formula; symmetry; case; method; remark; result; measured
CdZn3STe3; Pm; Va(S)^{0} (next to 2 Cd and 2 Zn), supercell size: 32 atoms; hybrid DFT (HSE06); -; "theoretical widest DOS gap near the Fermi level E_F 1.529 eV; theoretical gap between the highest occupied and lowest unoccupied levels 1.529 eV"; -
Lu2ScAlO6; C2/m; Y(Sc), 1 of 4 replaced; DFT (r2SCAN); -; substitution energy 1.09 eV; -
Li3CuCl4(11-20) surface; R3m; d_slab = 5.7 Å; r2SCAN+D3(BJ); -; E_vac − E_VBM 5.28 eV; -
SrHfO3; Ima2; -; SCAN; doubtful: it includes the strain energy of another functional's geometry; formation energy -3.56 eV per atom; SrHfO3 (Pnma): formation enthalpy -1784 kJ/mol (298 K, Kubaschewski's thermochemical tables)
Pd7Au5; C2/m; -; EAM (force field); -; incompressibility 176 GPa; -
CaCd2; P63/mmc; (10-10) surface, 5.1 Å film; DFT (r2SCAN); doubtful; DOS near E_F (about ±0.2 eV) 0.701 states/eV per atom; -
Na4Ag2PSb; Amm2; Si(Sb), 1 of 4 replaced; DFT (r2SCAN); -; substitution energy 2.15 eV; -
Fe3Pt2Ni; P4/mmm; (110) surface, 5.6 Å film; DFT (r2SCAN); -; theoretical bandgap energy 0.00 eV; -
ScSbTe3(010) surface; Pnma; d_slab = 8.4 Å; DFT (r2SCAN); -; surface energy γ 0.35 J m⁻²; -
Mo3Rh; Pm-3n; -; rSCAN; -; DOS near E_F (about ±0.4 eV) 1.129 states/eV per atom; -
SrGaTaO5(010) surface; C2/c; d_slab = 9.2 Å; SCAN+rVV10; doubtful: it includes the strain energy of another functional's geometry; surface energy γ 2.50 J m⁻²; -
thortveitite-type In2Ge2O7; C2/m; B substituting for Ge, 1 in 6; DFT-PBEsol; doubtful; theoretical widest DOS gap near the Fermi level E_F 1.592 eV; undoped In2Ge2O7 (C2/m): band gap 4.43 eV
KNCO(11-20) surface; R3m; d_slab = 10.4 Å; HLE17; -; E_vac − E_VBM 7.08 eV; -
Cd3Zn2Te5; Cm; -; DFT (r2SCAN); -; incompressibility 44 GPa; -
thallium monotelluride (TlTe); C2/c; Pb(Tl), 1 of 16 replaced; DFT-PBEsol; doubtful; DOS near E_F (about ±0.4 eV) 0.213 states/eV per atom; -
molybdenum phosphide (MoP); P3m1; La(Mo), 1 of 18 replaced; DFT (r2SCAN); -; DOS near E_F (about ±0.4 eV) 0.414 states/eV per atom; -